Computed values

PBEsol predicts that Li<sub>2</sub>NbO<sub>6</sub>Ta (Amm2) has a compression modulus of 74 GPa.
HSE06 gives TlPbI3 (Pm-3m) a calculated minimum direct energy gap of 2.003 eV. When TlPbI3 (Cmcm) is measured, the band gap is 2.25 eV (single crystal).
PBE gives rutile ferrous fluoride (-0.5% [001] uniaxial strain) a maximum local spin moment of 3.602 μ_B, an E(ε) − E(0) of 0.109 meV/atom and a tension-positive uniaxial stress of -0.446 GPa. In the lab, unstrained FeF2 (rutile, P42/mnm) shows an ordered moment of 3.93 μB (single crystal, for Fe, high-energy nonresonant magnetic x-ray diffraction).
MACE-MPA-0 (machine-learned potential) gives PbSrZr2O6 (Fm-3m) a cell volume per atom of 14.8 A^3/atom.
LDA predicts that NiPdPtRu (Pmmm) ([001]–[010] shear strain: +1.5%) (remark: doubtful) has a Fermi velocity averaged over the Fermi surface of 3.101 10⁵ m/s.
PBE gives α-MoSi2 (I4/mmm) a cell volume per atom of 13.6 A^3/atom. Measurements on it find a volume of 13.42 Å³/atom (diffraction).
PBE gives rock-salt hafnium monocarbide (Fm-3m) (-3% [001] uniaxial strain) an average DOS within approximately ±0.2 eV of the Fermi level of 0.138 states/eV per atom, an E(ε) − E(0) of 19.27 meV/atom and a tension-positive uniaxial stress of -16.80 GPa.
PET-OMat-S (machine-learned potential) predicts that Li<sub>3</sub>Ni<sub>2</sub>O<sub>6</sub>Sb (C2/c) ((100)-plane biaxial strain: -0.75%) has a cell volume per atom of 9.7 A^3/atom. Measurements on unstrained Li3Ni2O6Sb (C2/m) find a volume of 9.40 Å³/atom (298 K, diffraction).
LDA gives NaCl-type lanthanum monotelluride a stiffness matrix element C44 of 7.04 GPa and a ν<sub>H</sub> of 0.343.
LDA predicts that a two-dimensional (2D) nanosheet of BiSbTe<sub>3</sub> has an electron affinity χ of 4.54 eV.
PBEsol gives full-Heusler AlMnNi<sub>2</sub> (uniaxial strain ∥ [001]: +3%, transverse dimensions constant) an average nearest-neighbor distance of 2.498 Å, a minimum distance from Al to its nearest neighbors of 2.498 Å and a largest Al–ligand distance in the first coordination shell of 2.498 Å.
GFN1-xTB (tight binding) gives CN<sub>2</sub>Ti<sub>3</sub> (C2/m) a compression modulus of 246 GPa.
PBE predicts that MoN<sub>2</sub>Nb (P6<sub>3</sub>/mmc) ((0001)-plane biaxial strain: +1.5%) has a calculated band gap of 0.00 eV.
HSE06 gives Mo<sub>2</sub>Se<sub>3</sub>Te (P3m1) a calculated minimum direct energy gap of 1.530 eV. Measurements on Mo2Se3Te (alloy, P63/mmc) find an optical gap of 1.42 eV (1 layer, photoluminescence peak).
PBEsol gives MnO<sub>2</sub>Zn (P-6m2) (remark: not the ground state) a cell volume per atom of 11.9 A^3/atom.
PBEsol gives HfO<sub>8</sub>Ti<sub>2</sub>V (Cmm2) ((100)-plane biaxial strain: -1%) a largest Hf–ligand distance in the first coordination shell of 2.064 Å and a lattice strain Δd/d<sub>0</sub> of the (100) planes of 0.438 %.
PBEsol predicts that MnMo (Cmmm) has a largest Mn–ligand distance in the first coordination shell of 3.070 Å.
PBE predicts that CuBiCl4 (Cmmm) has a ρ<sub>calc</sub> of 4.235 g cm⁻³, an average nearest-neighbor distance of 2.619 Å, a lattice parameter a of 8.630 Å and an average first-shell bond length around the Cl site of 2.619 Å.
PBE predicts that a sheet of B2PN (+1.6% uniaxial strain along a shortest lattice vector, other dimensions held) has a directional harmonic mean hole mass ⟨1/m<sub>h</sub>*⟩⁻¹ of 0.317 m_0, an E(ε) − E(0) of 4.623 meV/atom and a 2D uniaxial stress σ (positive in tension) of 2.699 N/m.
PBE predicts that Co<sub>3</sub>Cu<sub>2</sub> (C2/m) ((100)-plane biaxial strain: +0.8%) has an average DOS within approximately ±0.2 eV of the Fermi level of 1.008 states/eV per atom, a near-E<sub>F</sub> spin polarization of -68.70 % and a maximum local spin moment of 1.609 μ_B.
SCAN gives Mg<sub>2</sub>N<sub>4</sub>SiSn (I-4) a calculated minimum direct energy gap of 2.873 eV.
PET-OMAD-S (machine-learned potential) predicts that Si<sub>4</sub>Ti<sub>3</sub>Zr (Pmmm) has a cell volume per atom of 15.0 A^3/atom.
GFN1-xTB (tight binding) gives AlAs<sub>4</sub>Ga<sub>4</sub>N (I-4m2) (remark: without LO-TO splitting) a highest Γ-point phonon frequency of 370 cm-1.
PBE+D3(BJ) gives LiGaSSe (P3m1) (+2% biaxial strain in the (0001) plane) a cell volume per atom of 21.5 A^3/atom.
GFN1-xTB (tight binding) predicts that As<sub>3</sub>Ga<sub>4</sub>P (P3m1) has a cell volume per atom of 23.6 A^3/atom.
HSE06 predicts that AlAs<sub>2</sub>Ga<sub>2</sub>P (P3m1) has a calculated band gap of 1.87 eV.
MACE-MPA-0 (machine-learned potential) predicts that Br<sub>3</sub>Cs<sub>2</sub>I<sub>3</sub>Zr (R3m) ((0001)-plane biaxial strain: +1%) has a cell volume per atom of 45.4 A^3/atom.
MACE-MPA-0 (machine-learned potential) gives AlC<sub>2</sub>Ta<sub>3</sub> MAX phase (+1.5% [0001] uniaxial strain) an E(ε) − E(0) of 2.652 meV/atom and a tension-positive uniaxial stress of 4.260 GPa.
PBE gives CoCuVY (Amm2) a cell volume per atom of 17.3 A^3/atom.
r2SCAN predicts that Ir<sub>3</sub>O<sub>8</sub>W (P2/m) has an average DOS within approximately ±0.4 eV of the Fermi level of 0.466 states/eV per atom.
r2SCAN gives trigonal tellurium (P3<sub>2</sub>21) (+1.6% (0001) biaxial strain, out-of-plane dimension fixed) a calculated minimum direct energy gap of 0.421 eV. Experiment gives unstrained Te (P3121) a band gap of 0.34 eV (crystalline Te).
PBE gives Cd<sub>6</sub>S<sub>5</sub>Se (P3m1) a directional harmonic mean hole mass ⟨1/m<sub>h</sub>*⟩⁻¹ of 0.357 m_0.